DFT results

A15 V3As (Pm-3n) by PBEsol (remark: without LO-TO splitting) → highest phonon wavenumber at q = 0 (without LO–TO splitting) 303 cm-1
Ga2Hg2O5 (R3m, rhombohedral) by r2SCAN (remark: without LO-TO splitting) → highest phonon wavenumber at q = 0 (without LO–TO splitting) 610 cm-1
Zn6TiO8 (Fm-3m), -0.75% uniaxial strain along [111] by r2SCAN (remark: without LO-TO splitting) → highest phonon wavenumber at q = 0 (without LO–TO splitting) 632 cm-1
Pb6SeTe5 (C2/m) by PET-OMAD-S (machine-learned potential) (remark: without LO-TO splitting) → highest phonon wavenumber at q = 0 (without LO–TO splitting) 109 cm-1
InY2Zn (P4/mmm, tetragonal), uniaxial [001] strain of -1.2% by PBEsol (remark: without LO-TO splitting) → highest phonon wavenumber at q = 0 (without LO–TO splitting) 158 cm-1
InKNbTe4Tl (I222, orthorhombic) by PBEsol (remark: without LO-TO splitting) → highest phonon wavenumber at q = 0 (without LO–TO splitting) 265 cm-1
AgO2Sr (P4/mmm, tetragonal) by PBEsol (remark: without LO-TO splitting) → highest phonon wavenumber at q = 0 (without LO–TO splitting) 564 cm-1
GeHNa (P2_1/m, monoclinic), same cell size and shape as NaSnH by PBEsol (remark: without LO-TO splitting) → highest phonon wavenumber at q = 0 (without LO–TO splitting) 1581 cm-1
Al2Ge4O11 (P-1), on the lattice of Al2Si4O11 by SevenNet-l3i5+D3(BJ) (machine-learned potential) (remark: without LO-TO splitting) → highest phonon wavenumber at q = 0 (without LO–TO splitting) 1100 cm-1
Au2CaF8 (C2/m, monoclinic) by rVV10 (remark: without LO-TO splitting) → highest phonon wavenumber at q = 0 (without LO–TO splitting) 564 cm-1
C2In2VZr3 (P3m1, trigonal) by PET-MAD-S 1.6 (machine-learned potential) (remark: without LO-TO splitting) → highest phonon wavenumber at q = 0 (without LO–TO splitting) 572 cm-1
AgCaCuSi2 (I-4m2, tetragonal) by PBEsol (remark: without LO-TO splitting) → highest phonon wavenumber at q = 0 (without LO–TO splitting) 439 cm-1
Ag2Cs3I (P4/mmm, tetragonal) by SevenNet-l3i5 (machine-learned potential) (remark: without LO-TO splitting) → highest phonon wavenumber at q = 0 (without LO–TO splitting) 73 cm-1
Al3MnNi2 (P4/mmm, tetragonal) by PBEsol (remark: without LO-TO splitting) → highest phonon wavenumber at q = 0 (without LO–TO splitting) 359 cm-1
TlAl3P4 (P3m1) by HSE06 (remark: without LO-TO splitting) → highest phonon wavenumber at q = 0 (without LO–TO splitting) 462 cm-1
CO3Sr (R3m, rhombohedral) by SevenNet-0 (machine-learned potential) (remark: without LO-TO splitting) → highest phonon wavenumber at q = 0 (without LO–TO splitting) 1379 cm-1 [experiment: CO3Sr (Pnma): highest zone-centre phonon 1546 cm⁻¹ (298 K, Raman spectroscopy)]